DFT results

Zr₃GeO₈ (Pmmm, orthorhombic) by r²SCAN -> largest Zr–ligand distance in the first coordination shell 2.166 Å
Zr3Sn3N8 (Imm2) by r²SCAN (remark: doubtful: it includes the strain energy of another functional's geometry) -> heat of formation -0.77 eV per atom
CuO (P4₂/mmc, tetragonal), at 8 GPa by RPBE -> cell volume per atom 11.0 Å³ per atom; vs lab value: CuO (C2/c) at ambient pressure: volume = 10.13 Å³/atom (diffraction)
ordered Cd₀.₅Zn₀.₅S₀.₅Se₀.₅ (P3m1, trigonal), +2.4% equibiaxial strain in (0001), other strain components zero by GGA-PBE (remark: without LO-TO splitting) -> highest phonon wavenumber at q = 0 (without LO–TO splitting) 265 cm⁻¹
ordered Hg₀.₅Zn₀.₅Se (R3m, rhombohedral) by PET-OMAD-S (machine-learned potential) -> cell volume per atom 25.4 Å³ per atom
ZrVH4 (R-3m) by GGA-PBEsol -> electronic density of states at the Fermi level N(EF) 0.491 states/eV per atom, largest atomic spin magnetic moment 0.001 μB
TaW₄ (C2/m, monoclinic) by PET-OMat-S (machine-learned potential) (remark: without LO-TO splitting) -> highest phonon wavenumber at q = 0 (without LO–TO splitting) 201 cm⁻¹
orthorhombic NaBF₄, +2.4% shear, axes [010] and [001] by DFT-LDA -> calculated energy band gap 8.28 eV
ordered Sn₀.₂₅Ge₀.₇₅S (Pm, monoclinic) by rev-vdW-DF2 -> heat of formation -0.44 eV per atom
Fe₃Co₂Ni (P3̄m1, trigonal) by EAM (force field) -> cell volume per atom 11.4 Å³ per atom
Mo₂Ti₂CN₃ (P3m1, trigonal) by MACE-MPA-0 (machine-learned potential) -> polycrystalline shear modulus in the Voigt-Reuss-Hill approximation 127.8 GPa, isotropic Young's modulus in the Voigt–Reuss–Hill (VRH) scheme 340.0 GPa, C11 534.7 GPa, C12 211.6 GPa, C13 216.2 GPa, C33 670.6 GPa
InAs (P6₃/mmc, hexagonal), at 4 GPa by GGA-PBEsol -> calculated energy band gap 0.00 eV; vs lab value: InAs (F-43m) at ambient pressure: band gap = 0.36 eV
SrBaZr2O6 (P4/mmm) by CHGNet 0.3.0 (machine-learned potential) -> cell volume per atom 15.1 Å³ per atom
KNa₂AgO₂ (I4mm, tetragonal) by MACE-MPA-0 (machine-learned potential) -> cell volume per atom 19.2 Å³ per atom
ordered Hf₀.₂₅Zr₀.₅Ti₀.₂₅O₂ (Pm, monoclinic) by PBE+U -> me* 1.16 m_e
Ta₂O₅ (Cmmm, orthorhombic) by GGA-PBE -> cell volume per atom 14.1 Å³ per atom; vs lab value: Ta2O5 (Pmmm): volume = 12.73 Å³/atom (diffraction)